First-principles data

BaSrAsI [R3m], +0.8% biaxial strain in the (11-20) plane / rSCAN / theoretical minimum vertical band gap 1.700 eV
tetragonal SnCs2Cl2I2 [I4/mmm, no. 139], -0.8% biaxial strain in the (100) plane / HSE06 / theoretical minimum vertical band gap 2.121 eV / strain-induced change in total energy 0.535 meV per atom / avg. in-plane stress (+ = tension) -0.251 GPa; vs measured: unstrained SnCs2Cl2I2 (I4/mmm): band gap = 2.62 eV
rhombohedral VCu3S3Se [R3m, no. 160] / r2SCAN+SOC / theoretical minimum vertical band gap 1.471 eV
monoclinic SnCdNa2STe3 [Cm, no. 8], on the lattice of Na2ZnSnSTe3 / HSE06 / theoretical minimum vertical band gap 1.327 eV
tetragonal In2AuAgSe4 [I-4, no. 82] / HISS / theoretical minimum vertical band gap 0.836 eV / hole effective mass (harmonic mean over directions) 0.212 m_e
tetragonal TiRb2Br6 [I4/m, no. 87] / HSE06 / theoretical minimum vertical band gap 2.679 eV
Na2TeF6 [P-31m] / PBEsol / theoretical minimum vertical band gap 4.109 eV
triclinic NiO2F2 [P-1, no. 2], -2.4% uniaxial strain along [010] / r2SCAN+rVV10 / theoretical minimum vertical band gap 1.096 eV
tetragonal WTa2HfO10 [P4mm, no. 99] / optB86b-vdW / theoretical minimum vertical band gap 1.933 eV
α-CdSO4, at 4 GPa / M06-SX / theoretical minimum vertical band gap 6.494 eV
triclinic ordered Mg0.5Hg0.5SnAs1.5P0.5 [P1, no. 1] / PBEsol0+SOC / theoretical minimum vertical band gap 1.280 eV
rhombohedral TiY2CaO6 [R3, no. 146], on the lattice of CaIn2TiO6 / r2SCAN / theoretical minimum vertical band gap 4.209 eV
cubic AlNaRbCsH6 [F-43m, no. 216] / HLE16 / theoretical minimum vertical band gap 3.739 eV
trigonal Ca3N2 [P-3m1, no. 164], +2.4% biaxial strain in the (10-10) plane / GW (G0W0 from r2SCAN) / theoretical minimum vertical band gap 2.750 eV; vs measured: unstrained Ca3N2 (α, anti-bixbyite, Ia-3): band gap = 1.55 eV
YScCu2O2Te2 [P4mm], on the lattice of YScCu2O2Se2 / HSEsol / theoretical minimum vertical band gap 2.576 eV
monoclinic Bi2OSe2 [C2/m, no. 12] / HSE06+D3(BJ) / theoretical minimum vertical band gap 1.344 eV / shear modulus (VRH average) 21.19 GPa / E_Hill 53.14 GPa / ν (Hill average) 0.254
rhombohedral Ga4CdAs4S [R3m, no. 160] / HSE06 / theoretical minimum vertical band gap 1.298 eV
monoclinic CdSbP [C2, no. 5] / LAK / theoretical minimum vertical band gap 1.342 eV
trigonal TiSi3C4 [P3m1, no. 156], +0.8% uniaxial strain along [1-100] / M08-HX / theoretical minimum vertical band gap 4.446 eV
orthorhombic SrO2 [Cmcm, no. 63], +2% biaxial strain in the (001) plane / HSE06 / theoretical minimum vertical band gap 4.656 eV
rhombohedral CdMg6O7 [R-3m, no. 166] / HSE06 / theoretical minimum vertical band gap 4.097 eV
trigonal Bi2SrO6 [P-31m, no. 162], +4.5% biaxial strain in the (10-10) plane / r2SCAN / theoretical minimum vertical band gap 1.827 eV
rock-salt PbSe / MN12-SX / theoretical minimum vertical band gap 1.134 eV; vs measured: smallest direct gap = 0.29 eV (rocksalt, 300 K)
rhombohedral Zn2Cd2CaTe5 [R3m, no. 160], -0.75% uniaxial strain along [0001] / OFR2 / theoretical minimum vertical band gap 0.899 eV
zinc-blende BP [F-43m, no. 216], -2.4% biaxial strain in the (111) plane / SOGGA / theoretical minimum vertical band gap 2.913 eV; vs measured: BP (F-43m): smallest direct gap = 4.25 eV (film, photo- and electroreflectance)
scheelite-type WCaO4, +0.75% biaxial strain in the (001) plane / HSE06 / theoretical minimum vertical band gap 5.713 eV
tetragonal ordered Mg0.5Zn0.5GeAs2 [I-4, no. 82], on the lattice of MgZnSi2As4 / HSE12s / theoretical minimum vertical band gap 1.472 eV
hexagonal ZnTe [P6_3mc, no. 186], +1.8% shear strain between [1-100] and [11-20] / DD-r2SCANH / theoretical minimum vertical band gap 2.422 eV; vs measured: ZnTe (P63mc): band gap = 2.3 eV (nanostructure, micro-photoluminescence of single nanowires at room temperature)
orthorhombic Pb4SrSe5 [Immm, no. 71], on the lattice of SrSn4Se5 / HSE06 / theoretical minimum vertical band gap 1.239 eV
ZnTiO3 [P-1], -1% biaxial strain in the (001) plane / HSE06 / theoretical minimum vertical band gap 5.015 eV; vs measured: unstrained ZnTiO3 (R-3): band gap = 3.1 eV
GaAlN2 [I-42d], -1.5% biaxial strain in the (001) plane / HSE06 / theoretical minimum vertical band gap 4.388 eV / strain-induced change in total energy 4.772 meV per atom / avg. in-plane stress (+ = tension) -4.619 GPa
orthorhombic TlLiCl2 [Cmcm, no. 63] / WC / theoretical minimum vertical band gap 3.686 eV